| Crystal | Symmetry | System | Theory | Remark | Result | lab value |
|---|---|---|---|---|---|---|
| N2 Nb1 Ta1 | Imm2 | - | GGA-PBE | - | calculated VBM–CBM gap 0.5 eV | - |
| calcium titanate | R3m | - | SevenNet-l3i5 (machine-learned potential) | - | average volume per atom 12 Å3/atom | CaTiO3 (Pnma): volume = 11.18 Å³/atom (298 K, diffraction) |
| C1 Hf5 N4 | R-3m | - | PET-MAD-S 1.6 (machine-learned potential) | without LO-TO splitting | maximum zone-center phonon frequency (no LO-TO splitting) 592 cm-1 | - |
| Ge3 Si13 | Pm | - | r²SCAN+rVV10 | - | calculated minimum direct band gap 0.873 eV | - |
| Cd1 Fe1 Mn1 Pb1 | P4mm | at 4.5 GPa | LDA | - | net magnetic moment μ 1.5 Bohr magnetons per atom | - |
| LiInSnSb2 | P-4m2 | - | WC | - | heat of formation 0.0 eV/atom | - |
| Hf1 O6 Zr2 | P-3m1 | at 2 GPa | optB86b-vdW | - | m_e* 0.90 m₀ | - |
| Ga3 In1 S1 Se3 | P3m1 | - | GW (G0W0 from PBEsol) | - | calculated VBM–CBM gap 1.5 eV | - |
| copper dialuminide | I4/mmm | -1.2% biaxial strain in the (001) plane | MACE-MPA-0 (machine-learned potential) | - | elastic strain energy 2.060 meV per atom; direction-averaged in-plane stress σ_ip (positive for tension) -1.922 GPa | - |
| Cu6 Mo1 S8 Sn1 | Pm | +1% biaxial strain in the (001) plane | PET-MAD-S 1.6 (machine-learned potential) | - | elastic strain energy 1.379 meV per atom; direction-averaged in-plane stress σ_ip (positive for tension) 1.172 GPa | - |
| demicheleite-(I) (BiSI) | Pnma | -1.5% uniaxial strain along [100] | HSE06@PBE | - | calculated minimum direct band gap 2.509 eV | unstrained BiSI (Pnma): smallest direct gap = 1.63 eV (room-temperature photoluminescence peak) |
| Nb1 O6 Pb2 Sc1 | Amm2 | - | r²SCAN | - | heat of formation -2.6 eV/atom | - |
| Al1 Au1 Cu2 | F-43m | on the lattice of Cu2AuSn | GGA-PBE | - | average DOS within approximately ±0.2 eV of the Fermi level 0.303 states/eV per atom; Fermi velocity averaged over the Fermi surface 11.63 10⁵ m/s | - |
| ScGa2In3N6 | Cm | - | GGA-PBE | - | calculated VBM–CBM gap 0.9 eV | - |
| W6AlSiC4 | P-6m2 | - | GGA-PBEsol | - | heat of formation 0.1 eV/atom | - |
| rutile GeO2 | P42/mnm | - | PBEsol+D3(BJ) | - | average volume per atom 9 Å3/atom | volume = 9.21 Å³/atom (diffraction) |
| NbRuCoAl | P4mm | +2% uniaxial strain along [001], other dimensions held | SevenNet-0 (machine-learned potential) | doubtful: it relaxed to a cell whose proportions differ from the given one's by over 8% | elastic strain energy 4.269 meV per atom; tension-positive uniaxial stress 4.806 GPa | - |
| Cd2 Zn1 | I4/mmm | - | LDA | - | average volume per atom 18 Å3/atom | - |
| hafnium germanate | R-3m | on the lattice of HfZrO4 | GGA-PBE | - | m_e* 0.29 m₀ | - |
| In1 Li1 O1 | Pmmm | at 15 GPa | PW91 | - | average DOS within approximately ±0.4 eV of the Fermi level 0.122 states/eV per atom | - |
| 3C-silicon carbide | F-43m | -1.5% uniaxial strain along [001], other dimensions held | SCAN | - | lowest q = 0 optical phonon frequency ν_opt (minus sign if imaginary) 798.6 cm-1 | - |
| C1 Pb1 Sn1 V1 | P3m1 | - | GGA-PBE | doubtful: it includes the strain energy of another functional's geometry | heat of formation 0.4 eV/atom | - |
| Ba1 Mn1 Sb2 | I4/mmm | - | SevenNet-l3i5 (machine-learned potential) | - | average volume per atom 31 Å3/atom | volume = 31.22 Å³/atom (diffraction) |
| Sb2AsPO10 | C2 | -0.75% uniaxial strain along [001] | GGA-PBE | - | maximum first-shell bond length around phosphorus 1.560 angstrom; average strain perpendicular to the loading direction 0.056 % | - |